Simulation summary

crystal & symmetry & system & functional & remark & result & observed \\
\hline
HfPtSi & F4̄3m & - & PBE & - & lattice constant a 6.096 Å & - \\
(100)-oriented Cd₅S₂Se₂Te surface & I4̄m2 & 8.6 Å thin film & r²SCAN & - & surface energy 0.35 J/m2 & - \\
InGaSSe & - & As on the S site (As_{S}) in a sheet, 1 out of 9 & PBE & - & ionization energy 5.70 eV & - \\
Ga2AlAs3 & P3m1 & (11-20) surface, 4.0 Å film & WC & - & electron affinity 3.53 eV & - \\
(112̄0)-oriented ordered In₀.₅Ga₀.₅N surface & P3m1 & 6.8 Å thin film & PBE & - & ionization energy 5.50 eV & - \\
(010)-oriented TiIrSi₂ surface & P2₁/m & 8.0 Å thin film & PBE & - & work function 4.77 eV & - \\
Pt₂Al₃ & P3̄m1 & Ga on the Al site (Ga_{Al}) (11-fold site), 1 out of 18 & PW91 & doubtful: it includes the strain energy of another functional's geometry & substitution energy 0.72 eV & - \\
Ba₂Sr₂MoRuO₈ & Amm2 & neutral Ba antisite on the Sr site (Ba_{Sr}) (site 2 of 2), 28-atom supercell, referenced to the pure elements & r²SCAN & doubtful: it includes the strain energy of another functional's geometry & formation energy 0.12 eV & - \\
(101̄0)-oriented wurtzite zinc oxide surface & P6₃mc & 11.2 Å thin film & PBE+D3(BJ) & - & electron affinity 4.91 eV & electron affinity 4.6 eV ((10-10) face) \\
PtNiSi₂ & Pmn2₁ & Zn on the Ni site (Zn_{Ni}), 1 out of 8 & r²SCAN & doubtful: it includes the strain energy of another functional's geometry & substitution energy 1.96 eV & - \\
orthorhombic bismuth selenide & - & 2D sheet, 1-layer slab & HSE06@PBE & - & ionization energy 5.94 eV & - \\
Li₂ReCl₆ & R3̄ & - & PBE+D3(BJ) & - & net magnetic moment 0.33 μB/atom & - \\